With DFT-r2SCAN, we obtain for Si6CN7 (space group P1) (close pair) a highest spin moment of any atom of 0.441 μ_B.
With DFT-PBEsol, we obtain for substitutional niobium on the zirconium site in CdZrO₃ (space group R3c) (1 in 6) (remark: doubtful) a net spin magnetization integrated over the cell of 0.304 μ_B and a highest spin moment of any atom of 0.161 μ_B.
With DFT-PBE, we obtain for Ga substituting for In (site 2 of 4) in In7As4Sb3 (space group P1) (1 in 14) a substitution energy of -0.04 eV.
With DFT-PBEsol, we obtain for Si substituting for Sb in CdSbS2Br (space group C2/m) (25% Si) a calculated widest DOS gap near the Fermi level E_F of 0.402 eV and a calculated energy gap between occupied and unoccupied states of 0.208 eV.
With DFT-PBE, we obtain for YPb₃ (space group Pm3̄m) a ΔH_f of -0.30 eV atom⁻¹. In experiments on it, the formation enthalpy is -112.1 kJ/mol (direct isoperibol calorimetry).
Calculations on substitutional carbon on the nitrogen site (next to 1 Hf, 3 Nb and 2 Ta) in HfTaNb₄N₆ (space group Pm) (1 in 12) with DFT-PBE (remark: doubtful: it includes the strain energy of another functional's geometry) yield a substitution energy of 1.02 eV.
With HSE06@PBE, we obtain for CdZnSe2 (space group P-4m2) a calculated widest DOS gap near the Fermi level E_F of 1.704 eV and a calculated energy gap between occupied and unoccupied states of 1.704 eV. When CdZnSe2 (alloy, F-43m) is measured, the band gap is 2.1 eV (experimental value quoted from Adachi's 2009 compilation).
With DFT-PBE, we obtain for FeO (space group P4₂/mmc) (remark: not the ground state) a cell volume per atom of 10.2 Å3/atom. In experiments on FeO (R-3m), the volume is 10.07 Å³/atom (8 K, diffraction).
Calculations on In₄GaP₅ (space group R3m) with PET-OMat-S (machine-learned potential) (remark: without LO-TO splitting) yield a maximum zone-center phonon frequency (no LO-TO splitting) of 344 cm⁻¹.
Calculations on the (0 0 1) face of NiCr₂Te₄ (space group C2/m) (17.9 Å film) with DFT-PBE yield a N(E_F) of 0.808 states/eV per atom, a spin polarization near the Fermi level of 12.33 % and a highest spin moment of any atom of 3.077 μ_B.
With PBEsol+D3(BJ), we obtain for a sheet of CuInTe₂ (space group P4̄m2) (2 layers) an IP of 4.29 eV.
With PET-OMAD-S (machine-learned potential), we obtain for Li₃Ga₂ (space group R3̄m) a cell volume per atom of 14.7 Å3/atom. Experiment gives it a volume of 15.30 Å³/atom (diffraction).
With DFT-PBE, we obtain for the (100) surface of TiVO4 (space group I-4m2) (3.7 Å film) a density of states within about 0.2 eV of the Fermi energy of 0.533 states/eV per atom, a spin polarization near the Fermi level of 74.87 % and a highest spin moment of any atom of 0.578 μ_B.
With DFT-PBE, we obtain for the (0 1 0) face of PdCdO₃ (space group Cc) (21.3 Å film) (remark: doubtful: it includes the strain energy of another functional's geometry) a surface energy of 0.40 J/m^2.
With PBE+D3(BJ), we obtain for a sheet of Bi₂Te₂S (space group R3̄m) (2 layers) a directionally averaged hole effective mass (harmonic mean) of 0.320 m_e.
With PW91, we obtain for a neutral magnesium vacancy in B2 MgAu (32-atom cell, Mg-rich) (remark: doubtful: it includes the strain energy of another functional's geometry) a defect formation energy of 1.58 eV.
Calculations on the (112̄0) face of In₂PSb (space group P3m1) (17.8 Å film) with DFT-PBE yield a surface energy of 0.27 J/m^2.
With PBE+D3(BJ), we obtain for Li₂Al₂Si₃GeO₁₂ (space group P1) a directionally averaged hole effective mass (harmonic mean) of 2.176 m_e.
Calculations on substitutional aluminum on the cobalt site in MnCoB₄ (space group Pmm2) (1 in 4) with MACE-MPA-0 (machine-learned potential) yield a substitution energy of 1.17 eV.
Calculations on In₂S₃ (space group R3̄c) with MACE-MPA-0 (machine-learned potential) yield a c44 of 17.75 GPa, a Poisson's ratio (Voigt–Reuss–Hill average) of 0.368, a longitudinal sound speed in the polycrystalline material of 4.731 km/s, a v_t (polycrystal) of 2.164 km/s and a Debye characteristic temperature from elastic data of 256.8 K.
With DFT-r2SCAN, we obtain for the (0 1 0) face of Zr₃Ti₂VC₆ (space group C2/m) (9.6 Å film) a calculated band gap E_g of 0.00 eV.
Calculations on a neutral phosphorus interstitial in Al₃PAs₂ (space group Cm) (36-atom cell) with DFT-PBE yield a net spin magnetization integrated over the cell of 0.989 μ_B and a highest spin moment of any atom of 0.113 μ_B.
With DFT-PBE, we obtain for the (11-20) surface of In2GaAsSb2 (space group P3m1) (6.7 Å film) a surface energy of 0.41 J/m^2.
Calculations on a neutral In vacancy in Nb3In (space group Pm-3n) (32-atom cell) with DFT-PBEsol yield an average outward displacement of the defect's nearest neighbors of -0.068 Å and a largest displacement magnitude among host-lattice atoms of 0.068 Å.
With DFT (LDA), we obtain for the (112̄0) face of NiCu (space group P6̄m2) (7.4 Å film) an E_vac − E_F of 4.92 eV.
Calculations on the (1 1 1) face of bcc K (21.2 Å film) with DFT-PBE (remark: doubtful: the k-mesh, or the interpolation on it, may be too coarse) yield a density of states within about 0.2 eV of the Fermi energy of 0.871 states/eV per atom.
Calculations on the (112̄0) face of wurtzite AlP (space group P6₃mc) (9.6 Å film) with AM05 yield an electron affinity of 3.84 eV.
Calculations on a neutral boron interstitial defect in Nb₃C₂I (space group P3̄m1) (24-atom cell, from the pure elements) with PET-OMat-S (machine-learned potential) yield a defect formation energy of 1.88 eV.
Calculations on the (1 1 1) face of L12 TiZn₃ (11.1 Å film) with DFT-PBE yield a density of states within about 0.2 eV of the Fermi energy of 0.825 states/eV per atom.
With DFT-r2SCAN, we obtain for a (001) film of HfZrSi₂ (about 12 Å thick (on the ordered crystal's own axes), with Nb for the outermost Zr) an E_vac − E_F of 3.48 eV.
Calculations on the (010) surface of orthorhombic CsPbBr3 (space group Pnma) (9.1 Å film) with optB88-vdW (remark: doubtful: it includes the strain energy of another functional's geometry) yield a surface energy of 0.36 J/m^2.
Calculations on the (1 0 1) face of delta′-Ti₂N (11.2 Å film) with PW91 yield an E_vac − E_F of 1.98 eV.